First-principles data

BEEF-vdW predicts that Sr2Pd4BiSb (C2/c, monoclinic) (remark: doubtful: it includes the strain energy of another functional's geometry) has an E_f of -0.7 eV per atom.
HSE03 predicts that oxygen incorporated on the selenium sublattice (O_Se) (site 6 of 6) in Hf4SSe6Te (P3m1, trigonal) (on 1 of 24 sublattice sites) (remark: doubtful) has a density of states N(E) averaged over approximately E_F ± 0.4 eV of 0.102 states/eV per atom.
HSE06 hybrid DFT predicts that In substituting for Si (site 1 of 2) in MgBeSi2P4 (I-4) (1 in 10) (remark: doubtful: the cells may be in different spin or electronic states, so their differences needn't come from the stated change) has a theoretical maximum bandgap in the neighbourhood of the Fermi energy of 1.753 eV.
MACE-MPA-0 (machine-learned potential) predicts that GdPdSb (P63mc, hexagonal) has an atomic volume of 23 Å^3/atom.
r²SCAN50 gives sulfur incorporated on the oxygen sublattice (S_O) (3-fold site) in Gd7O12 (R-3, rhombohedral) (on 1 of 24 sublattice sites) a theoretical maximum bandgap in the neighbourhood of the Fermi energy of 7.596 eV, a theoretical HOMO-LUMO gap of 7.596 eV, a net magnetic moment of the simulation cell (spin only) of 98 μ_B and a maximum local spin moment of 6.973 μ_B.
GGA-PBEsol gives sulfur incorporated on the oxygen sublattice (S_O) in SrZnO2 (R-3m, rhombohedral) (on 1 of 14 sublattice sites) a theoretical maximum bandgap in the neighbourhood of the Fermi energy of 2.278 eV and a theoretical HOMO-LUMO gap of 2.278 eV. When SrZnO2 (Pnma) is measured, the band gap is 3.95 eV (nanostructure, optical absorption edge).
r2SCAN meta-GGA predicts that Hf substituting for Ta in Ti2TaSi6 (C222) (1 in 4) has a density of states N(E) averaged over approximately E_F ± 0.4 eV of 0.315 states/eV per atom.
HSE06+D3(BJ) predicts that germanium incorporated on the gallium sublattice (Ge_Ga) (site 4 of 4) in Ga4SeS3 (P-6m2, hexagonal) (on 1 of 24 sublattice sites) (remark: doubtful) has a net magnetic moment of the simulation cell (spin only) of 1 μ_B.
DFT-LDA gives a neutral missing magnesium atom (V_Mg) in MgZn2S3 (I-4m2, tetragonal) (30-atom supercell, referenced to the pure elements) (remark: doubtful: it includes the strain energy of another functional's geometry) a ΔE_f of 5.8 eV.
r²SCAN+SOC predicts that Y5Pd4In (P4/mmm, tetragonal) has a density of states N(E) averaged over approximately E_F ± 0.2 eV of 0.546 states/eV per atom.
r²SCAN+D3(BJ) gives a sheet of PdP2S6 (C2) (3 layers) a theoretical E_gap of 0.8 eV.
WC predicts that a neutral missing arsenic atom (V_As) in GaAl3As4 (I-42m, tetragonal) (32-atom supercell, referenced to the pure elements) (remark: doubtful: it includes the strain energy of another functional's geometry) has a ΔE_f of 3.7 eV.